DFT (LDA) predicts that a neutral V_Se center (6-fold site) in rhombohedral CrCuSe₂ (space group R3m) (28-site supercell, all Δμ = 0 relative to the elemental phases) has a defect formation enthalpy ΔH_f of 2.05 eV. SevenNet-0 (machine-learned potential) predicts that a neutral Si_Ge center (site 2 of 2) in monoclinic Ge₂SiN₄ (space group P2₁/m) (28-site supercell, all Δμ = 0 relative to the elemental phases) has a defect formation enthalpy ΔH_f of -2.37 eV. PET-OMat-S+D3(BJ) (machine-learned potential) predicts that a neutral Hᵢ center in trigonal Te (27-site supercell, all Δμ = 0 relative to the elemental phases) has a defect formation enthalpy ΔH_f of 0.88 eV. DFT (PBEsol) gives a neutral V_Cs center in tetragonal Os₂CsO₆ (space group I4₁/amd) (36-site supercell, all Δμ = 0 relative to the elemental phases) a defect formation enthalpy ΔH_f of 3.57 eV. DFT (r2SCAN) gives a neutral V_Hf center (site 1 of 2) in tetragonal ZrHf₃O₈ (space group P4̄m2) (48-site supercell, all Δμ = 0 relative to the elemental phases) (remark: doubtful: it includes the strain energy of another functional's geometry) a defect formation enthalpy ΔH_f of 17.19 eV. DFT (LDA) predicts that a neutral Cr_Ti center (site 1 of 2) in monoclinic CrVTi₄C₄ (space group C2/m) (30-site supercell, all Δμ = 0 relative to the elemental phases) has a defect formation enthalpy ΔH_f of 1.07 eV. DFT (PBEsol) gives a neutral Pb-on-Ge antisite (next to 3 Ge and 1 Si) in PbSiGe2 (space group P3m1) (36-atom cell, from the pure elements) a defect formation enthalpy ΔH_f of 0.57 eV. PBE+D3(BJ) gives a neutral Te_Bi center (site 1 of 2) in monoclinic InBi₂SbTe₆ (space group Cm) (30-site supercell, all Δμ = 0 relative to the elemental phases) a defect formation enthalpy ΔH_f of 0.95 eV. MACE-MPA-0 (machine-learned potential) predicts that a neutral Cu interstitial in Mg2Si (space group Fm-3m) (24-atom cell, Si-rich) has a defect formation enthalpy ΔH_f of 0.71 eV. DFT (PBEsol) predicts that a neutral V_Pt center in Pt (27-site supercell, all Δμ = 0 relative to the elemental phases) (remark: doubtful) has a defect formation enthalpy ΔH_f of 0.92 eV. Experimentally, Pt (Fm-3m) has a vacancy formation energy of 1.35 eV (by positron annihilation). DFT (LDA) gives a neutral Te vacancy (site 1 of 2) in Cd6SSe3Te2 (space group P3m1) (36-atom cell, from the pure elements) (remark: doubtful: it includes the strain energy of another functional's geometry) a defect formation enthalpy ΔH_f of 2.93 eV. rSCAN predicts that a neutral V_In center in trigonal AlGaInP₃ (space group P3m1) (24-site supercell, all Δμ = 0 relative to the elemental phases) (remark: doubtful: it includes the strain energy of another functional's geometry) has a defect formation enthalpy ΔH_f of 4.21 eV. MACE-MPA-0 (machine-learned potential) predicts that a neutral Ga_Ni center in rhombohedral GaNi₃Mg₂ (space group R3̄m) (24-site supercell, all Δμ = 0 relative to the elemental phases) has a defect formation enthalpy ΔH_f of -0.11 eV. MACE-MPA-0 (machine-learned potential) gives a neutral Ru-on-Co antisite in Y2Ru3Co (space group R-3m) (24-atom cell, from the pure elements) a defect formation enthalpy ΔH_f of -0.02 eV. optB88-vdW predicts that a neutral Ga_In center in trigonal GaInP₂ (space group P3m1) (36-site supercell, all Δμ = 0 relative to the elemental phases) has a defect formation enthalpy ΔH_f of -0.47 eV. MACE-MPA-0 (machine-learned potential) gives a neutral V_Ge center (site 4 of 7) in rhombohedral Ge₇Si (space group R3m) (Ge-rich limit, 32-atom supercell) a defect formation enthalpy ΔH_f of 1.74 eV.